The (010) surface of In3AlGaP5 in Cm (4.0 Å film) was studied in HSE06@PBE, where its ionization potential equals 6.0 eV.
Within PBE0@PBE, a (112̄0)-oriented AlHfN₂F surface in #187 (6.6 Å thick layer) is found to have an ionization potential of 5.4 eV.
Within PBE+D3(BJ), a (112̄0)-oriented CuPt-ordered GaAlAs₂ surface in #160 (4.1 Å thick layer) is found to have an ionization potential of 5.4 eV.
Within PBE0@PBE, a (101̄0)-oriented hexagonal cadmium telluride surface (16.1 Å thick layer) is found to have an ionization potential of 6.1 eV. Experimentally, CdTe (F-43m) has an ionisation energy of 5.8 eV.
Within r²SCAN, a (1 0 0)-oriented InGa₂Sb₃ surface in #119 (8.9 Å thick layer) is found to have an ionization potential of 4.7 eV.
Within PBEsol+D3(BJ), a (0001)-oriented ilmenite-type zinc metastannate surface (14.0 Å thick layer) is found to have an ionization potential of 6.8 eV.
a (0001)-oriented trigonal yttrium oxyfluoride surface (12.5 Å thick layer) was studied in HSE06@PBE, where its ionization potential equals 7.6 eV.
Within GGA-PBEsol, the (110) surface of 3C-SiC in F-43m (15.4 Å film, hydrogen-capped) is found to have an ionization potential of 5.1 eV.
a (1 1 0)-oriented gallium(III) arsenide surface (10.1 Å thick layer) was studied in PW91, where its ionization potential equals 4.9 eV. Experimentally, it has an ionisation energy of 5.47 eV ((110) face).
a (0 1 0)-oriented SnSi₂ surface in #44 (hydrogen-terminated film, 12.4 Å thick) was studied in GGA-PBEsol, where its ionization potential equals 4.4 eV.
The (0 1 0) face of brookite (titania) (4.6 Å thick layer) was studied in GGA-PBEsol, where its ionization potential equals 8.1 eV. Experiment gives TiO2 (phase not stated) an ionisation energy of 7.3 eV.
A molybdenum-for-tungsten substitution in a sheet of tungsten telluride (site fraction 1/12) was studied in GGA-PBE, where its ionization potential equals 4.7 eV.
A 2D sheet of CdPSe₃ in #148 (2 layers thick) was studied in PBE0@PBE, where its ionization potential equals 6.6 eV.
a (112̄0)-oriented GaTaC₂ surface in #160 (3.4 Å thick layer) was studied in GGA-PBEsol, where its ionization potential equals 4.2 eV.
A 2D sheet of GST124 was studied in BLYP (remark: doubtful), where its ionization potential equals 4.2 eV.
The (101) surface of rutile GeO2 in P42/mnm (9.7 Å film) was studied in HSE06@PBE, where its ionization potential equals 8.7 eV.
a (112̄0)-oriented In₂GaAs₂Sb surface in #156 (8.8 Å thick layer) was studied in DFT-LDA, where its ionization potential equals 5.0 eV.
A 2D sheet of Zn₂PI in #160 (4 layers thick) was studied in rev-vdW-DF2 (remark: doubtful: the result may have an error that comes from the set-up or the analysis), where its ionization potential equals 4.2 eV.
a (1 1 0)-oriented Na₃Li₃Cl₄I₂ surface in #10 (10.4 Å thick layer) was studied in HSE06@PBE, where its ionization potential equals 6.5 eV.
Within GGA-PBE, the (11-20) surface of In2PSb in R3m (4.4 Å film) is found to have an ionization potential of 4.9 eV.
Within GGA-PBEsol, a (1 0 0)-oriented matlockite-type BaFI surface (6.9 Å thick layer) is found to have an ionization potential of 4.8 eV.
Within PBE0@PBE, a (112̄0)-oriented CdZnS₂ surface in #156 (5.9 Å thick layer) is found to have an ionization potential of 7.2 eV.
a (0 1 0)-oriented YSc₂In₂N₅ surface in #44 (4.6 Å thick layer) was studied in GGA-PBE, where its ionization potential equals 3.7 eV.
A sheet of MnBi2Te4 was studied in GGA-PBE, where its ionization potential equals 4.8 eV.